DFT results

Compound	Space group	expt.	Method	Volume per atom [Å³/atom]
Ag4I3Br	Pm-3m	-	r2SCAN+rVV10	26.9
Y2SbS	R-3m	-	DFT-r2SCAN	25.3
CaIrGeH	P4/nmm	-	DFT-r2SCAN	16.1
ZnGa₂AsP₂H₃Se	No. 4	-	DFT-HSE06	18.6
CaEr₄Sn₄Te₁₁	No. 2	-	DFT-r2SCAN	34.1
Li4AlH3O2	R-3m	-	r2SCAN+D4	8.0
Hf₅Si₃N	No. 140	-	r2SCAN+rVV10	16.9
Pd₅ZnSe	No. 123	-	r2SCAN+rVV10	15.4
CaGeN	No. 129	-	r2SCAN+rVV10	15.7
Au₃PbGe	No. 99	-	DFT-PBE	22.1
BaPtP2	Cmcm	-	r2SCAN+rVV10	23.6
Na₂CaPt	No. 63	-	DFT-r2SCAN	30.1
LiBr3·2H2O	P1	-	r2SCAN+rVV10	15.9
W₂Os₂Al₁₁	No. 2	-	DFT-r2SCAN	15.3
HoOBr	P4/nmm	-	r2SCAN+D4	20.1
KScSe₂	No. 166	-	DFT-PBEsol	25.3
Cs2InBrF4	P4/mmm	-	r2SCAN+rVV10	23.6
ScRuP	No. 189	-	r2SCAN+rVV10	14.8
Li5VO2F4	C2/m	-	r2SCAN+U	8.3
Rb₂TlIBr₂	No. 164	-	DFT-PBEsol	34.8
CsAgTiSe₃	No. 63	-	r2SCAN+rVV10	26.3
Na₂NiSe₂	No. 36	-	DFT-r2SCAN	21.2
LiNiH₃	No. 63	-	DFT-r2SCAN	6.7
anatase HfO2	I41/amd	HfO2 (P21/c): volume 11.53 Å³/atom (diffraction)	DFT-r2SCAN	14.0
Cs₃Tl₅	No. 15	-	r2SCAN+rVV10	42.3
eta-Ti₃N₂	-	-	DFT-r2SCAN	11.2
Hf2TiSb	I4/mcm	-	DFT-r2SCAN	20.6
K₂Cu₂ThS₄	No. 12	-	DFT-r2SCAN	23.2
Rb₅Bi₄	No. 12	-	r2SCAN+rVV10	45.9
MgZnSi	F-43m	-	DFT-r2SCAN	18.6
YThSe2	R-3m	-	DFT-PBEsol	24.1
NaMo₃S₃	No. 176	-	r2SCAN+rVV10	18.8